{"formula": "PrNiGa", "sg": "Pnma", "xc": "r2SCAN", "V/N [Å^3/atom]": 19}
{"formula": "Sr3Ga2As4", "sg": "C2/c", "xc": "HSE06", "calculated smallest direct gap [eV]": 1.47}
{"formula": "BiNbO4", "sg": "Pnna", "case": "(010) surface", "xc": "r2SCAN", "surface energy σ [J/m2]": 0.7}
{"formula": "Zr4Al3(0001) surface", "sg": "P6/mmm", "xc": "r2SCAN", "surface energy σ [J/m2]": 2.1}
{"formula": "Sr3SbBO3", "sg": "P63/mmc", "xc": "the study of doping limits (r²SCAN, against HSE06's band edges)", "E_C − E_F at the n-type doping limit [eV]": 0.18, "E_pin(p-type) − E_VBM [eV]": -0.32}
{"formula": "Mn2Al", "sg": "I4/mmm", "xc": "r²SCAN+rVV10", "ΔH_f [eV per atom]": -0.2}
{"formula": "GdNiAl2", "sg": "Cmcm", "case": "(010) surface", "xc": "r2SCAN", "energy of fluorine adsorption with the regularized-restored SCAN (r²SCAN) functional [eV]": -2.949}
{"formula": "Lu3AlO6", "sg": "R-3", "xc": "HSE06", "total magnetic moment per atom [μB per atom]": 0.0}
{"formula": "Sc6N5", "sg": "C2/m", "case": "neutral N monovacancy, nitrogen chemical potential at its upper limit", "xc": "r2SCAN", "ΔE_f [eV]": 4.7}
{"formula": "4H-gallium selenide", "case": "start: r²SCAN", "xc": "GW (G0W0 from r²SCAN)", "calculated E_gap [eV]": 2.2, "expt.": "GaSe (P63mc): band gap = 2.3 eV (film, 3 layers, 77 K, scanning tunnelling spectroscopy)"}
{"formula": "orthorhombic strontium zirconate", "sg": "Pnma", "xc": "HSE06", "calculated smallest direct gap [eV]": 5.34, "calculated E_g^SOC [eV]": 5.31}
{"formula": "tetragonal zinc orthotitanate", "xc": "r²SCANh", "ΔH_f [eV per atom]": -2.4, "expt.": "formation enthalpy = -1649.8 kJ/mol (tetragonal, 298 K)"}